Calculated properties

Cr₆IrN₂Ru in P4/mmm ((001) biaxial strain, ε_∥ = +3%, ε_⊥ = 0) was studied in DFT-PBE, where its mean distance to the nearest neighbour equals 2.092 Å, its shortest distance from Ir to its first shell of neighbours equals 2.735 Å and its longest distance from Ir to its first shell of neighbours equals 2.774 Å.
WMo3S8 in P-6m2 (-1.5% uniaxial strain along [11-20]) was studied in DFT-r2SCAN, where its hole mass (harmonic mean over directions) equals 0.709 m_e.
Within r²SCAN+rVV10, zinc-blende ZrC in F-43m is found to have a bulk modulus of 154 GPa. In experiments on ZrC (Fm-3m), the bulk modulus is 209 GPa (ultrasonic).
Within DFT-PBE, face-centered cubic copper (+1.6% (001) biaxial strain) is found to have a density of states within about 0.2 eV of the Fermi level of 0.306 states/eV per atom, a mean Fermi velocity of 10.86 10⁵ m/s and an energy relative to the unstrained cell of 1.802 meV/atom.
Within DFT-PBE, C₃GeTa₄ in P4̄3m is found to have a volume of 16.4 Å³ per atom.
Within DFT-PBEsol, ordered Co₂Si₀.₂₅Ge₀.₇₅ in Imm2 is found to have a volume of 10.9 Å³ per atom.
Within GLLB-SC, GeHfO₈Si₂ in Imm2 (-1% (001) biaxial strain) is found to have an electron effective mass of 0.42 electron masses.
wurtzite ZnTe in P63mc (+1% biaxial strain in the (0001) plane, other dimensions held) was studied in HSE06@PBE, where its calculated smallest direct gap equals 1.841 eV. Experimentally, ZnTe (P63mc) has a band gap of 2.3 eV (nanostructure, micro-photoluminescence of single nanowires at room temperature).
Within DFT-r2SCAN, CaCoF₇Na₂ in Ima2 is found to have a largest spin moment on one atom of 3.250 μB.
H₄O₃Sr in Pmc2₁ was studied in optB88-vdW, where its volume equals 9.2 Å³ per atom.
AlIn₃N₆Y₂ in Cm was studied in DFT-r2SCAN, where its volume equals 12.9 Å³ per atom.
O₂PbZn in P4mm (+2% axial strain in the [100] direction) was studied in optB88-vdW, where its volume equals 16.2 Å³ per atom.
ordered Si₀.₅Sn₀.₅ in P3m1 was studied in DFT (LDA), where its density of states at the Fermi level equals 0.196 states/eV per atom.
Within DFT-PBE, Al₂CoRu in I4₁/amd (remark: doubtful: it includes the strain energy of another functional's geometry) is found to have a formation energy of -0.60 eV per atom.
Within PBE+D3, LiBi in P4/mmm (at 4 GPa) is found to have a lowest optical phonon at the zone centre (negative if imaginary) of 245.7 cm⁻¹.
Within GW (G0W0@PBE), epsilon-iron monosilicide (+2% (111) biaxial strain) (remark: doubtful: the step to a band edge, which was taken from another method's bands, may not hold here) is found to have a calculated smallest direct gap of 0.282 eV. When unstrained FeSi (P213) is measured, the smallest direct gap is 0.08 eV (single crystal, 4.2 K, infrared reflectivity and THz spectroscopy).
Hf₂N₅Ru₃ in I4/mmm was studied in DFT (LDA), where its density of states within about 0.2 eV of the Fermi level equals 0.833 states/eV per atom, its spin polarisation near the Fermi level equals 1.27 % and its largest spin moment on one atom equals 0.222 μB.
La-123 (Ba₂LaCu₃O₇) in Pmmm (-2% axial strain in the [001] direction) was studied in DFT-PBE, where its longest distance from Cu to its first shell of neighbours equals 2.153 Å and its mean transverse strain equals 0.463 %.
Within vdW-DF-C09, antifluorite Mg2Sn in Fm-3m is found to have a calculated band gap of 0.00 eV. In the lab, it shows a band gap of 0.33 eV (C1).
Al₂O₆SrZr in P4/mmm was studied in GW (G0W0@PBEsol), where its calculated smallest direct gap equals 3.946 eV.
Within DFT-PBEsol, BaAl4 in I4/mmm (+4.5% biaxial strain in the (001) plane) is found to have a volume of 24.2 Å³ per atom.
Mn₄PbSeTe₄ in R3m was studied in DFT-PBEsol, where its calculated band gap equals 0.00 eV.
CaCu2GeSe4 in I-4 was studied in PBE+D3, where its volume equals 24.6 Å³ per atom.
Within DFT-PBEsol, rubidium lead bromide (RbPbBr₃) in Pm3̄m (2 GPa) is found to have a calculated band gap of 0.82 eV.
ZrSiO4 in F-43m was studied in GW (G0W0@PBE), where its calculated smallest direct gap equals 6.840 eV.
ordered Ta₀.₂₅Nb₀.₇₅N in P6̄m2 (+1.6% axial strain in the [112̄0] direction) was studied in DFT-PBE, where its density of states within about 0.2 eV of the Fermi level equals 0.201 states/eV per atom, its energy relative to the unstrained cell equals 4.043 meV/atom and its uniaxial stress, positive in tension equals 7.571 GPa.
Within DFT (LDA), Pb2SSe in R-3m is found to have a calculated band gap of 0.33 eV. Experiment gives PbS0.5Se0.5 (alloy, Fm-3m) a band gap of 0.33 eV (300 K).
NiO in Fm-3m (+1.2% biaxial strain in the (001) plane) was studied in DFT-PBE (remark: not the ground state; doubtful), where its density of states within about 0.2 eV of the Fermi level equals 0.692 states/eV per atom, its mean Fermi velocity equals 3.196 10⁵ m/s, its spin polarisation near the Fermi level equals -6.41 %, its largest spin moment on one atom equals 1.287 μB, its energy relative to the unstrained cell equals 3.645 meV/atom and its mean in-plane stress, positive in tension equals -0.915 GPa. In the lab, unstrained NiO (rock salt, Fm-3m) shows an ordered moment of 2 μB (for Ni).
ordered K₀.₅Na₀.₅Cl in P3̄m1 (-0.75% (0001) biaxial strain) was studied in DFT-PBE, where its static dielectric constant equals 6.1.
CaF₆Sr₂ in Immm (+2.4% (001) biaxial strain) was studied in PET-MAD-S 1.6 (machine-learned potential), where its volume equals 15.7 Å³ per atom.
Within PET-OMat-S (machine-learned potential), PbSi3C3Sn in Cm (remark: without LO-TO splitting) is found to have a highest zone-center phonon of 863 cm⁻¹.
Within PET-OMat-S (machine-learned potential), NbSi₆Ta₂ in C222 ((001) biaxial strain, ε_∥ = +2%, ε_⊥ = 0) is found to have an energy relative to the unstrained cell of 14.01 meV/atom and a mean in-plane stress, positive in tension of 7.242 GPa.